Simulation summary

| crystal | space group | functional | result | observed |
|---|---|---|---|---|
| La$_{4}$Ti$_{3}$O$_{12}$ | R$\bar{3}$, rhombohedral | r2SCAN0 | computed min. direct gap 5.73 eV; theoretical density 6.42 g/cc; ΔE vs. competing phases 7 meV per atom | optical gap = 3.9 eV (at an unstated temperature, from a diffuse-reflectance Tauc plot, on a powder) |
| beta-lithium gallium oxide | - | r2SCAN+rVV10 | conduction-band density of states effective mass 0.41 m₀; DOS effective mass m$_{d}$* for holes 2.38 m₀; minimum interband spacing to the next-higher band over near-edge electron states 3.17 eV; lightest principal electron mass 0.41 m₀; electron effective mass in the heaviest direction 0.44 m₀; abs(E$_{c}$↑ − E$_{c}$↓) 0.00 eV | - |